Simulation summary

We ran PET-OMAD-S+D3(BJ) (machine-learned potential) on AsClMg2 (space group R3m, rhombohedral) (+1.5% uniaxial deformation along [0001]) (remark: doubtful: it relaxed to a cell whose proportions differ from the given one's by over 8%) and found that its volume is 24.5 Å³ per atom. We ran DFT-PBE on Co3Fe (space group Pmm2, orthorhombic) and found that its volume is 11.1 Å³ per atom. We ran DFT-r2SCAN on zinc-blende CuI (biaxially strained by -1.5% in the (111) plane) and found that its volume is 27.2 Å³ per atom. Experiment gives unstrained CuI (F-43m) a volume of 27.74 Å³/atom (diffraction). When ordered InP0.375As0.625 (space group Pm, monoclinic) is calculated with PET-OMat-S+D3(BJ) (machine-learned potential), the volume is 27.4 Å³ per atom. When γ-AlTi (space group P4/mmm, tetragonal) (biaxially strained by +1.2% in the (100) plane) is calculated with MACE-MPA-0 (machine-learned potential), the volume is 16.4 Å³ per atom. We ran PET-OMat-S (machine-learned potential) on Ag3Al5 (space group Amm2, orthorhombic) (+2.25% uniaxial deformation along [001]) and found that its volume is 16.9 Å³ per atom. We ran AM05 on CdKSb (space group P4/nmm, tetragonal) (+0.75% uniaxial deformation along [110]) and found that its volume is 31.8 Å³ per atom. When Si3C2Ge (space group P3m1) (at 6 GPa) is calculated with DFT-r2SCAN, the volume is 12.5 Å³ per atom. When GaO4P (space group I-4, tetragonal) is calculated with DFT-r2SCAN, the volume is 14.9 Å³ per atom. Measurements on GaO4P (P3121) find a volume of 12.60 Å³/atom (173 K, diffraction). We ran PBE+D4 on AlAs4Ga4Sb (space group Imm2, orthorhombic) and found that its volume is 23.9 Å³ per atom. When AlFe (space group Pm-3m, cubic) (biaxially strained by +1.6% in the (001) plane) is calculated with DFT (LDA), the volume is 11.3 Å³ per atom. Measurements on unstrained AlFe (Pm-3m) find a volume of 12.32 Å³/atom (diffraction). When Cu5Ni4Sn3 (space group P3m1, trigonal) is calculated with DFT (LDA), the volume is 12.7 Å³ per atom.